Y<sub>5</sub>Ag (P4/mmm, no. 123) | GGA-PBEsol | bulk modulus B<sub>0</sub>: 48 GPa
WTaAl<sub>2</sub> (Cmmm, no. 65) | SevenNet-0 (machine-learned potential) (remark: doubtful: it relaxed to a cell whose proportions differ from the given one's by over 8%) | bulk modulus B<sub>0</sub>: 194 GPa
Hg2AgAlS4 (I-42m) | PET-OMAD-S (machine-learned potential) | bulk modulus B<sub>0</sub>: 64 GPa
PtAs<sub>2</sub> (C2/c, no. 15) | GGA-PBEsol | bulk modulus B<sub>0</sub>: 104 GPa [measured: PtAs2 (cubic pyrite, Pa-3): bulk modulus 224 GPa (powder, synchrotron X-ray diffraction in diamond anvil cell)]
WRuRhPt (Pmmm) | GGA-PBEsol | bulk modulus B<sub>0</sub>: 329 GPa
SrRh<sub>2</sub>B<sub>2</sub>N (I4/mmm, no. 139) | optPBE-vdW | bulk modulus B<sub>0</sub>: 169 GPa
W3B2 (P4/mbm) | HISS | bulk modulus B<sub>0</sub>: 379 GPa
V<sub>3</sub>PdN (Pm-3m, no. 221) | GGA-PBEsol | bulk modulus B<sub>0</sub>: 253 GPa
Ti<sub>4</sub>IrAg (P4/mmm, no. 123) | PET-OMat-S (machine-learned potential) | bulk modulus B<sub>0</sub>: 133 GPa
Mo<sub>5</sub>WCo<sub>2</sub> (P-4m2, no. 115) | GGA-PBEsol | bulk modulus B<sub>0</sub>: 275 GPa
ZnBe4Se2Te3 (I-4m2) | GGA-PBEsol | bulk modulus B<sub>0</sub>: 64 GPa
Nb<sub>8</sub>Ga (Fmmm, no. 69) | SevenNet-l3i5 (machine-learned potential) | bulk modulus B<sub>0</sub>: 165 GPa